Q: What does PBEsol give for V2AlO4 in Imma?
A: The calculated bandgap energy is 0.00 eV.

Task: estimate the MACE-MPA-0 (machine-learned potential) result for Ni<sub>2</sub>PAs in Amm2 (Amm2 order with 39% unlike pairs).
Answer: mean atomic volume 13.6 Å3/atom

Q: What does PBE+U give for Co<sub>2</sub>ZrO<sub>4</sub> in P4<sub>1</sub>?
A: The highest spin magnetic moment among all atomic sites is 2.700 μB.

Task: estimate the HSE06@PBE result for Al<sub>2</sub>AsSb in P3m1 (+1% biaxial strain in the (0001) plane).
Answer: calculated E<sub>g</sub> (direct) 0.844 eV

Q: What does PBEsol give for WCrSi4 in Cmmm?
A: The electronic DOS in a window of about ±0.2 eV centered on the Fermi energy is 0.113 states/eV per atom.

Task: estimate the PET-MAD-S 1.6 (machine-learned potential) result for BaCdBiF in P4/nmm.
Answer: softest optical mode frequency at q = 0 (negative if unstable) 36.53 cm-1

Task: estimate the LDA result for WMoN<sub>2</sub> in P3m1 (remark: doubtful: it includes the strain energy of another functional's geometry).
Answer: E<sub>f</sub> -0.98 eV/atom

Q: What does r2SCAN give for Pt<sub>2</sub>Cu<sub>3</sub>Al<sub>3</sub> in P-6m2?
A: The electronic DOS in a window of about ±0.2 eV centered on the Fermi energy is 0.435 states/eV per atom.

Q: What does r2SCAN give for Pb<sub>3</sub>Hg<sub>2</sub>Te<sub>5</sub> in C2/m (-1.2% biaxial strain in the (100) plane)?
A: The calculated bandgap energy is 0.00 eV.

Task: estimate the PBE+U result for Li<sub>2</sub>Ni<sub>3</sub>TeO<sub>8</sub> in R-3m.
Answer: E<sub>f</sub> -1.55 eV/atom

Q: What does WC give for Lu<sub>2</sub>Sc<sub>2</sub>Si<sub>3</sub> in P-6m2 (at 2 GPa)?
A: The electronic DOS in a window of about ±0.2 eV centered on the Fermi energy is 0.679 states/eV per atom.

Q: What does PET-OMAD-S (machine-learned potential) give for GeSc<sub>2</sub>Se<sub>2</sub>Te<sub>2</sub> in Imm2?
A: The mean atomic volume is 25.4 Å3/atom.

Task: estimate the PBE result for Al<sub>2</sub>NP in R3m.
Answer: softest optical mode frequency at q = 0 (negative if unstable) 152.0 cm-1

Task: estimate the PBEsol result for HgZnTe<sub>2</sub> in R3m (+1% biaxial strain in the (0001) plane) (remark: without LO-TO splitting).
Answer: highest-frequency Γ mode without LO–TO splitting 172 cm-1

Task: estimate the rSCAN result for a 2D sheet of MoSeTe (-0.75% biaxial strain in its plane) (remark: doubtful).
Answer: electron affinity 4.91 eV

Q: What does MS2 give for Sr2CoTeO6 in I4/m?
A: The electronic DOS in a window of about ±0.2 eV centered on the Fermi energy is 0.459 states/eV per atom, the near-E<sub>F</sub> spin polarization is -99.91 % and the highest spin magnetic moment among all atomic sites is 2.521 μB.
Experimentally, Sr2CoTeO6 (P21/c) has an ordered moment of 2.15 μB (for Co, at 2.9 K, by neutron diffraction, on a powder).

Q: What does PBE give for Mn<sub>3</sub>SSe<sub>2</sub> in C2/m (+4.5% biaxial strain in the (010) plane, other dimensions held)?
A: The net magnetic moment μ is 0.00 μ_B/atom.

Q: What does LDA give for SnP2 in P21/m?
A: The bulk modulus K is 36 GPa.

Task: estimate the WC result for InSc<sub>5</sub>N<sub>6</sub> in Cm.
Answer: electron effective mass m* 0.52 m0

Q: What does HSE06+D3(BJ)-ATM give for LaSc2RuO6 in R3?
A: The highest spin magnetic moment among all atomic sites is 0.653 μB.

Task: estimate the GFN1-xTB (tight binding) result for Si<sub>2</sub>CN<sub>4</sub> in Aea2.
Answer: electron effective mass m* 1.60 m0

Q: What does PBE give for PtNiSi in F-43m?
A: The mean atomic volume is 14.7 Å3/atom.

Q: What does PBE+D3(BJ) give for NaAgO in I4/mmm?
A: The hole eff. mass (directional harmonic avg.) is 2.710 m0.

Q: What does PBEsol give for CsCl-type HfRu (remark: doubtful)?
A: The bulk modulus K is 217 GPa.

Q: What does r2SCAN give for Pb2ZrTiO6 in R3m (+0.5% biaxial strain in the (0001) plane)?
A: The mean atomic volume is 13.6 Å3/atom.

Q: What does PBEsol give for NaBa<sub>4</sub>Bi<sub>3</sub>O in I4/mcm (+3% uniaxial strain along [001])?
A: The cell length a is 8.631 angstrom, the lattice constant c is 17.46 angstrom, the density is 6.206 g/cm^3, the average nearest-neighbour interatomic distance is 2.889 angstrom, the distance from barium to the closest atom in its first coordination shell is 2.557 angstrom and the largest Ba–ligand distance in the first coordination shell is 2.557 angstrom.

Q: What does PBEsol give for Co<sub>3</sub>Fe<sub>5</sub> in Cmm2 (at 12 GPa)?
A: The mean atomic volume is 10.3 Å3/atom.

Q: What does PET-MAD-S 1.6 (machine-learned potential) give for BiGaN<sub>2</sub> in P4/mmm?
A: The softest optical mode frequency at q = 0 (negative if unstable) is -284.1 cm-1.

Q: What does optB86b-vdW give for ZrRu<sub>3</sub>C in Pm-3m?
A: The ν<sub>H</sub> is 0.250, the v<sub>L</sub> (polycrystal) is 7.043 km/s, the polycrystalline transverse sound velocity is 4.064 km/s and the Debye temperature Θ<sub>D</sub> from the average sound velocity is 563.9 K.

Q: What does PET-OMAD-S (machine-learned potential) give for SnGe<sub>4</sub>Si in C2?
A: The Debye temperature Θ<sub>D</sub> from the average sound velocity is 284.6 K.

Q: What does LDA give for Au<sub>2</sub>SO<sub>4</sub> in Fddd (remark: doubtful: it includes the strain energy of another functional's geometry)?
A: The E<sub>f</sub> is -0.81 eV/atom.

Q: What does PBE give for Bi2FeAlO6 in R3 (remark: not the ground state)?
A: The highest spin magnetic moment among all atomic sites is 4.134 μB.